Computed values

1. CsZnPO4 (caesium zinc phosphate) [Pna2_1]: r²SCAN cell volume per atom 16.8 Å³ per atom; vs expt.: volume = 16.83 Å³/atom (diffraction)